InCuGeO4 [I-4, #82]
functional: HSE06
formation energy from the elements: -1.29 eV atom⁻¹

Cs2AgBiBr6 [Fm-3m], at 4 GPa
functional: HSE06
calculated smallest valence-to-conduction band gap at the same k-point: 3.247 eV
experimental value: Cs2AgBiBr6 (Fm-3m): smallest direct gap = 2.5 eV (film, optical absorption)

La4CuAu2Ge [Pmm2]
functional: HISS
calculated E_gap: 0.00 eV

In3PAs2 [Imm2, #44]
functional: HSE06
calculated smallest valence-to-conduction band gap at the same k-point: 0.688 eV
experimental value: In3PAs2 (alloy, F-43m): band gap = 0.7 eV (0 K, transmission edge and photoluminescence)

Ca2Pd3Si (calcium palladium silicide) [R-3m, #166]
functional: PBEsol
minimum optical phonon frequency ω_min at the Γ point (imaginary modes negative): 85.31 cm⁻¹
phonon-limited in-plane resistivity ρ_ab at 300 K: 17.49 uOhm cm
phonon-limited resistivity along the c axis at 300 K: 7.595 uOhm cm
electron-phonon coupling constant λ: 0.177
conduction-electron mean free path at 300 K: 18.14 nm

MoZrSe3Te [P3m1, #156], +1% biaxial strain in the (0001) plane
functional: TPSS
DOS within ~0.2 eV of E_F: 0.383 states/eV per atom

PtSnS2TeSe [C2/m, #12]
functional: N12-SX
calculated E_gap: 1.21 eV

Na2CaHfTe4 [P2/m], at 4 GPa
functional: PET-MAD-S 1.6 (machine-learned potential)
mean atomic volume: 27.4 A^3/atom